Task: estimate the DFT (r2SCAN) result for Ba2RhTaO6 (P-3m1).
Answer: crystal density 7.20 g/cm3, decomposition energy ΔE<sub>d</sub> (compound minus competing phases) 139 meV/atom and cohesive energy 6.07 eV atom⁻¹

Q: What does DFT (r2SCAN) give for a neutral O vacancy in KVTeO6 (P3) (O-rich)?
A: The formation energy E<sub>f</sub> is 1.42 eV.

Task: estimate the VASP (PBEsol with hybrid band edges) result for CuI:Zn ([Zn] = 10^16 cm⁻³, growth temperature 350 °C, anion share 0.65).
Answer: log10 of the p-type carrier density in 1/cm³ 19.00

Task: estimate the r2SCAN+rVV10 result for Ta<sub>3</sub>N<sub>4</sub>H (R-3m, rhombohedral).
Answer: average volume per atom 10.2 Å³ per atom

Q: What does DFT (r2SCAN) give for BaHfCo4P4 (P4/mmm) (remark: the magnetic order is undecided)?
A: The total magnetic moment per atom is 0.00 μ_B/atom.

Task: estimate the DFT (r2SCAN) result for La2Cu2Pb (P4/mbm).
Answer: crystal density 8.22 g/cm3, decomposition energy ΔE<sub>d</sub> (compound minus competing phases) 90 meV/atom, cohesive energy 4.09 eV atom⁻¹ and density of states at the Fermi level 0.55 per eV per atom

Q: What does DFT (r2SCAN) give for LaIn<sub>2</sub> (Imma, orthorhombic)?
A: The crystal density is 7.17 g/cm3, the decomposition energy ΔE<sub>d</sub> (compound minus competing phases) is -18 meV/atom, the cohesive energy is 3.58 eV atom⁻¹ and the density of states at the Fermi level is 0.43 per eV per atom.

Task: estimate the DFT (PBEsol) result for Be<sub>3</sub>Al<sub>2</sub>Si<sub>6</sub>O<sub>18</sub> beryl.
Answer: average volume per atom 11.8 Å³ per atom
Experimentally, Be3Al2Si6O18 (P6/mcc) has a volume of 11.63 Å³/atom (diffraction).

Q: What does VASP (PBEsol with hybrid band edges) give for Si grown at 700 °C and doped with Ga to 10^20.04 cm⁻³?
A: The log10 of the p-type carrier density in 1/cm³ is 20.04, the base-10 logarithm of the compensating charge per cubic centimeter is 17.57 and the chemical-potential supersaturation is 0.453 eV.

Q: What does r2SCAN+rVV10 give for RaNiPdSi<sub>2</sub> (Pbcm, orthorhombic)?
A: The crystal density is 6.84 g/cm3, the decomposition energy ΔE<sub>d</sub> (compound minus competing phases) is 12 meV/atom, the cohesive energy is 4.73 eV atom⁻¹ and the density of states at the Fermi level is 0.31 per eV per atom.

Task: estimate the r2SCAN+rVV10 result for LaB<sub>2</sub>N<sub>3</sub> (C222<sub>1</sub>, orthorhombic).
Answer: calculated band gap E<sub>g</sub> 1.94 eV

Q: What does DFT (r2SCAN) give for Ag<sub>5</sub>Au<sub>3</sub>Sn<sub>4</sub>O<sub>12</sub> (P-62m, hexagonal) (wavelength: 633, thickness: 10)?
A: The lowest plasma energy E<sub>p</sub> over electric-field directions is 0.86 eV, the plasma frequency anisotropy ω<sub>p</sub>,mid/ω<sub>p</sub>,max along the principal axes is 1, the photon-energy span of the optically clear window above the lowest-lying plasmon mode is 1.58 eV, the power reflection coefficient at 633 nm is 20 %, the plasmonic quality factor −ε<sub>1</sub>/ε<sub>2</sub> at 633 nm is 0.00 and the CIELAB lightness is 53.

Q: What does optB86b-vdW give for TlSn<sub>2</sub>F<sub>5</sub> (P2<sub>1</sub>/m, monoclinic)?
A: The average volume per atom is 19.4 Å³ per atom.

Task: estimate the hybrid DFT (HSE06) result for TlCdCl3 (Pnma).
Answer: calculated minimum direct energy gap 4.30 eV

Task: estimate the hybrid DFT (HSE06) result for Rb2Al2Si3O10 (Fdd2).
Answer: calculated band gap E<sub>g</sub> 6.52 eV

Q: What does our DFT code (PBEsol) give for the Si(001) surface with 4 added O and 1 added H (configuration 775575)?
A: The total energy change from the initial state is -0.09 eV.

Q: What does HSE (33% exact exchange) with PBEsol spin-orbit shift give for arsenic-doped ZnTe containing 10 mol% CdTe, with a dopant concentration of 10^17.85 cm⁻³, grown at 1000 °C and anion share 0.5?
A: The E<sub>A</sub> − E<sub>V</sub> is 0.0515 eV.

Q: What does r2SCAN+rVV10 give for RbCu2Si (P63/mmc)?
A: The average volume per atom is 22.5 Å³ per atom.

Q: What does r2SCAN+rVV10 give for Al<sub>2</sub>Si<sub>2</sub>O<sub>5</sub>(OH)<sub>4</sub> (P1, triclinic)?
A: The ε<sub>STH</sub> − ε<sub>VBM</sub> is 3.09 eV and the energy gain upon hole self-trapping is 1.35 eV.

Q: What does DFT (PBEsol) give for Er<sub>2</sub>NiSb<sub>2</sub> (R3m, rhombohedral)?
A: The average volume per atom is 23.4 Å³ per atom.

Q: What does DFT (r2SCAN) give for KPt<sub>2</sub>Ga<sub>2</sub> (P-3m1, trigonal)?
A: The total magnetic moment per atom is 0.00 μ_B/atom.

Task: estimate the VASP (PBEsol with hybrid band edges) result for 4H-SiC, doped with 10^19.25 cm⁻³ Al, grown at 1900 °C with anion share 0.8.
Answer: log10 of the p-type carrier density in 1/cm³ 16.84, E<sub>A</sub> − E<sub>V</sub> 0.354 eV, base-10 logarithm of the compensating charge per cubic centimeter 16.08, log₁₀(solubility/cm⁻³) 19.93 and chemical-potential supersaturation -0.499 eV

Task: estimate the DFT (r2SCAN) result for thorium nitride fluoride (R-3m, rhombohedral).
Answer: clamped-ion permittivity ε<sub>∞</sub> computed with the r2SCAN functional 4.93

Q: What does r2SCAN+rVV10 give for aluminum antimonide?
A: The formation energy is -0.24 eV atom⁻¹.
Experiment gives AlSb (F-43m) a formation enthalpy of -50.2 kJ/mol (cubic, 298 K).